ScCl3 in R-3, +4.5% biaxial strain in the (0001) plane by PET-OMat-S+D3(BJ) (machine-learned potential) -> energy relative to the unstrained cell 17.96 meV/atom, mean in-plane stress, positive in tension 2.325 GPa
Ge1 Ni2 Pt2 Si3 in Pm, no. 6, biaxially strained by +0.8% in the (001) plane by GGA-PBEsol -> density of states within about 0.2 eV of the Fermi level 0.329 states/eV per atom, energy relative to the unstrained cell 1.454 meV/atom, mean in-plane stress, positive in tension 2.206 GPa
Bi1 Ga1 N2 in R3̄m, no. 166 by PET-MAD-S 1.6 (machine-learned potential) -> elastic constant C44 69.25 GPa, Poisson's ratio (Hill average) 0.373, longitudinal speed of sound in a polycrystal 4.988 km/s, transverse speed of sound in a polycrystal 2.244 km/s, elastic Debye temperature 322.2 K
inverse perovskite La₃InO by MACE-MPA-0 (machine-learned potential) -> energy of formation -1.50 eV/atom
AgGaSeTe in P4/mmm by MACE-MPA-0 (machine-learned potential) (remark: without LO-TO splitting) -> top optical phonon 131 cm-1
Ge1 Mn1 Sb2 Se4 Te1 in Cm, no. 8 by r²SCAN -> energy of formation -0.30 eV/atom
tetragonal perovskite strontium hafnate, (001) biaxial strain, ε∥ = -2.25%, ε⊥ = 0 by HSEsol -> computed smallest direct gap 5.720 eV; vs experimental value: SrHfO3 (Pnma): band gap = 6.1 eV (film, spectroscopic ellipsometry)
Lu1 O3 Sc1 in R3̄c, no. 167 by GGA-PBE -> energy of formation -3.40 eV/atom
HfTiO4 in P2/c by GGA-PBE -> volume 11.3 Å³/atom
Al2 As3 In1 in I4̄m2, no. 119 by HSE06 -> computed band gap 1.83 eV
Fe1 O7 Sr3 W1 in I4mm, no. 107 by TPSS -> largest spin moment on one atom 3.514 μB
Nb4Te3SSe4, sheet, +1.6% uniaxial strain along a shortest lattice vector by LDA -> energy relative to the unstrained cell 1.551 meV/atom, uniaxial stress, positive in tension 1.204 N/m
Hf1 Pt1 S1 Se3 in Pm, no. 6 by GW (G0W0 from PBE) -> computed band gap 0.87 eV
BaCdFeH6 in F-43m by SevenNet-0 (machine-learned potential) -> energy of formation -0.20 eV/atom
B1 C1 O1 Sc1, ultrathin sheet by GGA-PBEsol (remark: doubtful) -> ionization energy 4.69 eV
Al2 Ga1 In2 Sb5 in Cm, no. 8 by GGA-PBE -> lattice constant a 23.44 Å, lattice constant b 4.516 Å, lattice constant c 6.384 Å, density 4.914 g/cm³, mean distance to the nearest neighbour 2.729 Å, β of the conventional cell 105.8 °